Calculated properties

With r2SCAN+rVV10, we obtain for AlB₅N₅P (P6̄m2, No. 187) an average volume per atom of 12.3 Å3/atom.
With mBEEF, we obtain for BiInNa₂I₆ (R3, No. 146) (-1% equibiaxial strain in (0001)) a mh* (harmonic average over directions) of 0.434 m₀.
Calculations on Pd₂Co (C2/m, No. 12) (ferromagnetic) with DFT-HSE06 yield a magnetic moment of 0.94 μB/atom.
With SCAN, we obtain for FeTlH₆ (R3̄, No. 148) (remark: not the ground state; doubtful: it includes the strain energy of another functional's geometry) an enthalpy of formation of 0.48 eV per atom.
With DFT-r2SCAN, we obtain for CrScMg₂O₆ (C2/m, No. 12) a magnetic moment of 0.10 μB/atom.
Calculations on ScMnAu2 (P4/mmm) with PBEsol+DMFT (remark: not the ground state) yield a largest lasting magnetic moment of any d shell in the paramagnetic regime of 3.614 Bohr magnetons and a maximum equal-time d-shell moment of 3.732 Bohr magnetons.
Calculations on ZrPd5Ga (P4/mmm) (-1% uniaxial strain along [001]) with DFT-r2SCAN yield a mean transverse strain ε_trans of 0.379 %.
Calculations on RhLa₂CaO₆ (R3̄, No. 148) (-1.5% equibiaxial strain in (0001)) with DFT-r2SCAN (remark: doubtful: the average over energy may be far from the value at the Fermi level itself, and can even change the other way) yield a D(E) averaged from about 0.2 eV below to about 0.2 eV above EF of 0.493 states/eV per atom.
Calculations on TiHfS₃Se (Pm, No. 6) (+0.5% equibiaxial strain in (100)) with HSE06+D3 yield a longest S bond length in the first coordination shell of 2.522 angstrom and a (100) out-of-plane strain of -0.184 %.
With rev-vdW-DF2, we obtain for B2 NiGa (Pm-3m) a calculated bandgap energy of 0.00 eV.
When unstrained TiO2 (anatase, I41/amd) is measured, the band gap is 3.29 eV (powder, 300 K, UV-VIS-NIR reflection spectroscopy). With optB88-vdW, we obtain for anatase TiO2 (I41/amd) (+3.38% shear strain between [001] and [100]) a calculated bandgap energy of 2.01 eV.
With DFT-r2SCAN, we obtain for a sheet of ZnSnSe₂ (both in-plane lattice constants changed by +2.4%) a strain energy per atom of 9.670 meV atom⁻¹ and an avg. in-plane σ2D (tension > 0) of 1.867 N/m.